First-principles data

Crystal; Space group; Case; Functional; Remark; Result; measured
Ge4SnSe2Te3; R3m; -; PET-OMAD-S (machine-learned potential); -; "C11 83.76 GPa; C12 24.01 GPa; C13 30.32 GPa; C33 40.24 GPa; C44 -35.70 GPa"; -
lanthanum hafnium oxide (La2Hf2O7); P21; -; DFT (PBEsol); doubtful: two programs disagree under PBEsol; electron effective mass m* 2.50 m₀; -
BiAg6Au2; Immm; [100], [001] shear strain component = +0.75%; DFT (PBEsol); doubtful; D(E) averaged from about 0.2 eV below to about 0.2 eV above EF 0.251 states/eV per atom; -
PdGeSi; P4/nmm; -; hybrid DFT (HSE06); -; D(E) averaged from about 0.2 eV below to about 0.2 eV above EF 0.261 states/eV per atom; -
SnTi2; P63/mmc; (10-10) plane strained biaxially by +2.4%; PET-OMat-S (machine-learned potential); -; "E_strain 12.34 meV atom⁻¹; avg. in-plane stress (+ = tension) 4.281 GPa"; -
Mn2IrNi3Ga2; P-4m2; -; DFT (PBEsol); doubtful: it relaxed to a cell whose proportions differ from the given one's by over 8%; average volume per atom 12 Å^3/atom; -
Sn3GaPt2Ca2; Cm; P = 0.5 GPa; DFT (r2SCAN); -; "a 10.78 Å; length of lattice vector b 4.383 Å; c-axis lattice parameter 7.352 Å; theoretical density 8.565 g/cm³; nearest-neighbor distance averaged over all atoms 2.779 Å; min. Ca–1NN distance 2.960 Å"; -
β-nickel(II) pyrophosphate; -; -; PET-OMat-S (machine-learned potential); -; average volume per atom 11 Å^3/atom; Ni2P2O7 (P21/c): volume 10.42 Å³/atom (diffraction)
LaCuSb2O7Cl; P4/mmm; at 3 GPa; hybrid DFT (HSE06); -; magnetization M 0.1 μ_B/atom; -
Al4Au3AgO8; R-3m; -; DFT (PBEsol); doubtful; "⟨ε∞⟩ 7.963; directionally averaged long-wavelength refractive index 2.822"; -
Ti4N5; I4/m; -; LAK; -; D(E) averaged from about 0.2 eV below to about 0.2 eV above EF 0.229 states/eV per atom; -
Co3MnHf2; R-3m; -; DFT (PBEsol); -; "a 4.878 Å; c-axis lattice parameter 11.51 Å; theoretical density 12.37 g/cm³; nearest-neighbor distance averaged over all atoms 2.509 Å; min. Hf–1NN distance 2.767 Å; longest Hf–neighbour distance in the first coordination sphere 2.965 Å"; -